Crystal & Symmetry & System & Theory & Remark & Result & measured \\
\hline
ordered ZnSe0.875S0.125 & F-43m & - & HSE06 & - & ρ_calc 5.06 g/cm³; energy above the convex hull of competing phases 5 meV/atom & - \\
Nd2Cu2Hg & Cmmm & - & r2SCAN & - & second-highest principal plasma energy divided by the highest 0.92; flat-surface solar absorptance 38 %; visible light transmittance of a film 10 nm thick 37 %; plasmonic quality factor −ε1/ε2 at 633 nm 0.53; R at 633 nm 60 %; polarised reflectance contrast ΔR at 633 nm 1 points & - \\
popovite (Cu5O2(AsO4)2) & - & - & Boltzmann equation in r²SCAN+U & without scattering by spins & κL,max/κL,min at 300 K from the r²SCAN+U phonon BTE 2.70; r2SCAN+U phonon thermal conductivity at 300 K in the direction of poorest heat conduction 1.53 W/m·K; Tr(κph)/3 at 300 K from the phonon Boltzmann equation at the r2SCAN+U level 2.77 W/m·K & - \\
AcPd2Si2 & C2/c & - & r2SCAN & - & total magnetic moment per atom 0.00 Bohr magnetons per atom & - \\
BaRh2Ge2 & I4/mmm & - & r2SCAN & - & ρ_calc 7.58 g/cm³; energy above the convex hull of competing phases -102 meV/atom; cohesive energy 4.96 eV atom⁻¹; N(EF) 0.22 per eV per atom & - \\
Cu5O2(PO4)2 & P-1 & temperature: 300 & r²SCAN+U & without scattering by spins & r2SCAN+U Boltzmann-transport lattice thermal conductivity κl along the highest-κ direction at 300 K 2.16 W/m·K; orientation-averaged κph at 300 K with all elements monoisotopic (Boltzmann transport, r2SCAN with a Hubbard U correction) 1.63 W/m·K; lattice thermal conductivity along the a axis at 300 K from the Boltzmann transport equation with r2SCAN+U 1.83 W/m·K; lattice thermal conductivity along the b axis at 300 K (BTE, r2SCAN+U) 1.70 W/m·K; lattice thermal conductivity along the c axis at 300 K (BTE, r2SCAN+U) 1.51 W/m·K & - \\
ordered Mg0.125Cd0.875O & P-6m2 & (10-10) surface plane & r2SCAN & - & surface formation energy 0.85 J m-2 & - \\
Bi2TeS2 & R-3m & temperature: 300, mass of: Te, mass: 79.0 & Boltzmann equation in r²SCAN+rVV10, with Te's mass set to 79 & - & coherence fraction κC/(κP + κC) at 300 K from r2SCAN BTE calculations with one element's mass modified 9.36 %; four-phonon scattering fraction for heat-carrying modes at 300 K from the Boltzmann transport equation with r2SCAN and an altered atomic mass for one element 9.2 %; phonon mean free path at 50% cumulative lattice thermal conductivity at 300 K (BTE, r2SCAN, one element's mass changed) 18.7 nm; κL along a at 300 K (BTE, r2SCAN, one element's mass modified) 2.36 W/m·K; κL along b at 300 K (r2SCAN, phonon BTE, modified mass for one element) 2.36 W/m·K; c-axis lattice thermal conductivity at 300 K from the Boltzmann transport equation in r2SCAN with the atomic mass of one element altered 0.77 W/m·K & - \\
Tm4NiAl & F-43m & - & r2SCAN & - & E_f -0.38 eV atom⁻¹ & - \\
Ru7B3 & P6_3mc & - & r2SCAN & - & ħω_p (r²SCAN) 2.72 eV; ρ(300 K) for 8 nm × 8 nm wire from r2SCAN 119.4 uOhm cm; phonon contribution to the resistivity at 77 K (Ziman formula, r2SCAN meta-GGA) 19.06 uOhm cm; Drude mean free time of electrons at 300 K from the r2SCAN functional 4.9 fs; phonon-limited temperature coefficient of resistivity α (r2SCAN, 300 K) 0.376 % per K; ratio of the largest to the smallest principal resistivity 1.45 & - \\
La2GaSi & P2_1/m & - & r2SCAN & - & V/N 27.0 Å^3/atom & - \\
cesium hexafluorogermanate & Fm-3m & - & HSE06 & - & calculated band gap 8.63 eV & - \\
VNi2P3 & Pnma & - & r2SCAN & - & second-highest principal plasma energy divided by the highest 0.98; flat-surface solar absorptance 45 %; visible light transmittance of a film 10 nm thick 21 %; plasmonic quality factor −ε1/ε2 at 633 nm 0.00; R at 633 nm 51 %; polarised reflectance contrast ΔR at 633 nm 4 points & - \\
Ca3Al2O6 & I4/mmm & - & HSE06 & - & lattice thermal conductivity along the a axis at 300 K from the Boltzmann transport equation with HSE06 8.04 W/m·K; phononic thermal conductivity κph parallel to the crystallographic b axis at 300 K from the BTE at the HSE06 level 8.04 W/m·K; HSE06 κph(300 K) along the crystallographic c axis from the Peierls–Boltzmann equation 4.37 W/m·K; mean free path above which phonons carry half of the heat at 300 K (Boltzmann transport, HSE06) 4.8 nm; HSE06-BTE average κ_lat at 300 K with no isotope scattering 6.84 W/m·K; 4-phonon scattering normalised by total scattering for heat-transporting modes at 300 K (phonon Boltzmann equation, HSE06 hybrid DFT) 13.5 % & - \\
Ti4CrGe3 & P-31m & - & r2SCAN & - & modulus of elasticity in shear 83 GPa; Young's modulus E 205 GPa & - \\
wolframite-type ScTaO4 & P2/c & - & r²SCANh & - & E_f -3.51 eV atom⁻¹ & - \\
SmMoO4F & P2_1/c & - & HSE06 & 4f levels left out & calculated minimum direct band gap 5.44 eV; calculated band gap with SOC 5.32 eV & - \\
Ca3ZnO4 & P4/mmm & - & r²SCANh & - & calculated band gap 3.86 eV & - \\
Sm3Co2Ge4 & C2/m & - & r2SCAN & - & modulus of elasticity in shear 56 GPa; Young's modulus E 139 GPa & - \\
Sc3ZrO & R3m & - & Meep, on r²SCAN & - & extinction ratio of the wire grid at 365 nm 22.0 dB; TM transmittance of the wire-grid polarizer at 365 nm 64 % & - \\
H-lanthanum borate & P2_1/m & (11-2) surface plane & r²SCAN+rVV10 & - & surface formation energy 0.98 J m-2 & - \\
Sc2SbTe & P6_3/mmc & (10-12) surface plane & r²SCAN+rVV10 & - & surface formation energy 1.01 J m-2 & - \\
LiCuAl2Se4 & I-4 & - & HSE06 & - & calculated minimum direct band gap 3.01 eV & - \\
orthorhombic CaVO3 & - & - & r²SCAN+U & - & modulus of elasticity in shear 100 GPa; Young's modulus E 255 GPa & - \\
Cu(ClO3)2 & P2_1 & - & r²SCAN+U & - & B0 21 GPa & - \\
Cd3Mn2Te5 & I-4m2 & - & r2SCAN & - & maximum magnetic moment on an individual atom 4.37 μ_B; μ_0M_s 0.00 T; energy of the lowest non-ferromagnetic order relative to the ferromagnetic state -51 meV per magnetic atom & - \\
Ca2SBr2 & P-3m1 & - & HSE06+D3 & - & E_f -2.34 eV atom⁻¹ & - \\
Y3GaS6 & Cmc2_1 & - & HSE06 & - & calculated band gap 3.06 eV & band gap = 2.88 eV (powder, optical absorption edge) \\
SrLa2Te3 & C2/m & - & r²SCAN+rVV10 & - & E_f -1.87 eV atom⁻¹ & - \\
Cu2CdSnTe2Se2 & Fmm2 & - & r²SCAN+rVV10 & - & V/N 26.9 Å^3/atom & - \\
ordered W0.875Mo0.125Se2 & P-6m2 & - & a photodiode's simulation (drift-diffusion, with HSE06's gap and carriers and r²SCAN+rVV10's spectrum) & - & bandwidth-efficiency product 0.00 GHz & - \\
RbBa2Ta3O10 & P4/mmm & - & r²SCANh & - & εs 28.0 & - \\